DFT results

Cd3Hg2SeTe4 in R3m (-1.6% biaxial strain in the (10-10) plane) was studied in HISS, where its computed smallest direct gap equals 0.947 eV, its energy relative to the unstrained cell equals 3.875 meV/atom and its mean in-plane stress, positive in tension equals -1.161 GPa.
Sr₃Zn₃BiAs₂H₃ in R3, No. 146 (at 7.5 gigapascals) was studied in DFT-HSE06, where its computed smallest direct gap equals 2.123 eV.
Within DFT-HSE06, RbCa₂Cl₅ in Immm, No. 71 (at 3 gigapascals) is found to have a computed smallest direct gap of 6.246 eV.
C₃IN in P2₁/m, No. 11 was studied in HSE06+D3, where its computed smallest direct gap equals 4.405 eV.
palmierite-type Sr₃V₂O₈ (under biaxial strain of +1.5% in the (101̄0) plane) was studied in DFT-HSE06, where its computed smallest direct gap equals 5.442 eV. Experimentally, unstrained Sr3V2O8 (R-3m) has a band gap of 3.75 eV (powder, UV-vis diffuse reflectance).
Within DFT-HSE06, Au₂S in Pn3̄m, No. 224 ([111] axis strained uniaxially by -0.8%) is found to have a computed smallest direct gap of 2.999 eV, an energy relative to the unstrained cell of 0.121 meV/atom and a uniaxial stress, positive in tension of -0.186 GPa.
ordered Al₀.₂₅In₀.₂₅Ga₀.₅As₀.₇₅Sb₀.₂₅ in Amm2, No. 38 was studied in DFT-HSE06, where its computed smallest direct gap equals 0.329 eV.
Within DFT-HSE06, ordered Si₀.₅Ge₀.₂₅Sn₀.₂₅ in R3m, No. 160 (at 2 gigapascals) is found to have a computed smallest direct gap of 0.683 eV.
CdHgZn2Se4 in P3m1 (on the lattice of CdHgZn2S4) was studied in DFT-r2SCAN, where its computed smallest direct gap equals 0.918 eV.
Cs₃K₂AuSb₂ in R3̄m, No. 166 (under biaxial strain of -1.2% in the (0001) plane) was studied in RS-DDH, where its computed smallest direct gap equals 2.288 eV.
Within DFT-HSE06, ordered SrS₀.₅Se₀.₅ in P4/mmm, No. 123 (under biaxial strain of -2.25% in the (110) plane) is found to have a computed smallest direct gap of 3.151 eV.
Ga₄Al₃P₃Sb₄ in R3m, No. 160 ([0001], [11̄00] shear strain component = +2.25%) was studied in DFT-HSE06, where its computed smallest direct gap equals 0.187 eV, its energy relative to the unstrained cell equals 1.467 meV/atom and its shear stress equals 0.826 GPa.